Calculated properties

Formula & Symmetry & System & Theory & Remark & Result & measured \\
\hline
In$_3$As$_2$Sb & No. 44 & - & r2SCAN meta-GGA & - & lattice constant a 4.432 Å; lattice constant b 13.28 Å; lattice constant c 6.246 Å; density 5.563 g/cm³; mean distance to the nearest neighbour 2.675 Å & - \\
Ni$_4$GeSi$_3$ & No. 4 & at 6 GPa & DFT (PBEsol) & - & lattice constant a 5.155 Å; lattice constant b 5.523 Å; lattice constant c 6.612 Å; density 6.910 g/cm³; mean distance to the nearest neighbour 2.261 Å; shortest distance from Ge to its first shell of neighbours 2.307 Å & - \\
WMoO6 & P4cc & -0.75% uniaxial strain along [001] & DFT (PBEsol) & - & lattice constant a 5.219 Å; lattice constant c 7.873 Å; density 5.820 g/cm³; mean distance to the nearest neighbour 1.819 Å; shortest distance from W to its first shell of neighbours 1.770 Å; longest distance from W to its first shell of neighbours 1.902 Å & - \\
hexagonal close-packed thulium & - & +1.5% biaxial strain in the (0001) plane & DFT-LDA & - & lattice constant a 3.460 Å; lattice constant c 5.584 Å; density 9.691 g/cm³; mean distance to the nearest neighbour 3.433 Å; shortest distance from Tm to its first shell of neighbours 3.433 Å; longest distance from Tm to its first shell of neighbours 3.460 Å & unstrained Tm (P63/mmc): density = 9.321 g/cm³ (293 K, printed as relative density); unstrained Tm (hcp, P63/mmc): a = 3.543, c = 5.571 Å (298 K) \\
AlB$_2$N$_3$ & No. 36 & at 16 GPa & r2SCAN meta-GGA & - & lattice constant a 2.676 Å; lattice constant b 14.46 Å; lattice constant c 4.267 Å; density 3.646 g/cm³; mean distance to the nearest neighbour 1.589 Å; shortest distance from Al to its first shell of neighbours 1.791 Å & - \\
Cd$_6$S$_3$SeTe$_2$ & No. 156 & - & DFT (PBEsol) & - & lattice constant a 4.308 Å; lattice constant c 21.14 Å; density 5.399 g/cm³; mean distance to the nearest neighbour 2.608 Å; shortest distance from Se to its first shell of neighbours 2.621 Å; longest distance from Se to its first shell of neighbours 2.639 Å & - \\
CuNiSe$_2$ & No. 156 & - & r2SCAN meta-GGA & - & lattice constant a 3.807 Å; lattice constant c 17.53 Å; density 6.346 g/cm³; mean distance to the nearest neighbour 2.336 Å; shortest distance from Ni to its first shell of neighbours 2.327 Å; longest distance from Ni to its first shell of neighbours 2.626 Å & - \\
IrRh2Co9 & P-62m & - & DFT (PBE) & - & lattice constant a 4.502 Å; lattice constant c 8.191 Å; density 10.72 g/cm³; mean distance to the nearest neighbour 2.500 Å; shortest distance from Rh to its first shell of neighbours 2.599 Å; longest distance from Rh to its first shell of neighbours 2.612 Å & - \\
Cd$_2$SeS & No. 115 & - & DFT (PBEsol) & - & lattice constant a 4.215 Å; lattice constant c 5.960 Å; density 5.267 g/cm³; mean distance to the nearest neighbour 2.561 Å; shortest distance from Cd to its first shell of neighbours 2.540 Å; longest distance from Cd to its first shell of neighbours 2.624 Å & - \\
Sn$_2$PtS$_5$Se & No. 156 & - & PBE+D3(BJ) & - & lattice constant a 3.660 Å; lattice constant c 16.42 Å; density 5.856 g/cm³; mean distance to the nearest neighbour 2.535 Å; shortest distance from Sn to its first shell of neighbours 2.577 Å; longest distance from Sn to its first shell of neighbours 2.675 Å & - \\
GeSiO$_4$ & No. 164 & at 6 GPa & DFT (PBE) & - & lattice constant a 5.355 Å; lattice constant c 8.872 Å; density 2.482 g/cm³; mean distance to the nearest neighbour 1.637 Å; shortest distance from Si to its first shell of neighbours 1.597 Å; longest distance from Si to its first shell of neighbours 1.619 Å & - \\
RuCo$_2$Si$_6$ & No. 71 & - & DFT (PBEsol) & - & lattice constant a 3.779 Å; lattice constant b 5.587 Å; lattice constant c 11.28 Å; density 5.400 g/cm³; mean distance to the nearest neighbour 2.319 Å; shortest distance from Ru to its first shell of neighbours 2.426 Å & - \\
Ni6Si2Ge & P-6 & - & DFT (PBEsol) & doubtful: the k-mesh, or the interpolation on it, may be too coarse & lattice constant a 6.369 Å; lattice constant c 2.819 Å; longest distance from Ni to its first shell of neighbours 2.819 Å & - \\
GaAlAsP & No. 8 & +1.5% uniaxial strain along [100] & r2SCAN meta-GGA & - & lattice constant a 6.923 Å; lattice constant b 11.76 Å; lattice constant c 6.828 Å; density 3.866 g/cm³; mean distance to the nearest neighbour 2.395 Å; shortest distance from Ga to its first shell of neighbours 2.376 Å & - \\
VSn$_2$ & No. 181 & - & DFT (PBEsol) & - & lattice constant a 5.212 Å; lattice constant c 7.285 Å; density 8.382 g/cm³; mean distance to the nearest neighbour 2.850 Å; shortest distance from Sn to its first shell of neighbours 2.850 Å; longest distance from Sn to its first shell of neighbours 3.064 Å & - \\
Ag3Sb & Pmm2 & -1% uniaxial strain along [001] & r2SCAN meta-GGA & - & lattice constant a 3.307 Å; lattice constant b 4.699 Å; lattice constant c 5.069 Å; density 9.391 g/cm³; mean distance to the nearest neighbour 2.920 Å; shortest distance from Ag to its first shell of neighbours 2.900 Å & Ag3Sb (Pmm2): a = 3.008, b = 4.828, c = 5.214 Å (on the paper's own axes); unstrained Ag3Sb (dyscrasite, Pmm2): density = 9.74 g/cm³ \\